Within r2SCAN meta-GGA, Cs4CaMn3F12 (R-3m, #166) is found to have a net spin moment of 0.25 μB per atom.
InGa3Al3P7 (Cm) was studied in GFN1-xTB (tight binding), where its V/N equals 22.4 Å^3/atom.
gallium(III) phosphide (R-3m, #166) was studied in GGA-PBE, where its m_h* (harmonic average over directions) equals 0.205 m_0. Experiment gives GaP (phase not stated) a hole mass of 0.6 m_e (4 K).
Within AM05, CuTi (Cmcm, #63) is found to have a V/N of 13.7 Å^3/atom. Experiment gives CuTi (P4/mmm) a volume of 14.08 Å³/atom (diffraction).
ordered InSe0.75S0.25 (P3m1, #156) (biaxially strained by +1% in the (0001) plane) was studied in PBE+D3(BJ), where its calculated bandgap energy equals 0.23 eV.
Within GGA-PBE, InF3 (Pm-3m) (-3% biaxial strain in the (110) plane) (remark: without LO-TO splitting) is found to have a highest Γ-point phonon frequency of 628 cm⁻¹.
Ni2InBi (P4mm) (at 4 GPa) was studied in GGA-PBE, where its V/N equals 17.9 Å^3/atom.
Within PBEsol+D3, As5P3O12 (P1) is found to have an electron effective mass m* of 1.11 m_0.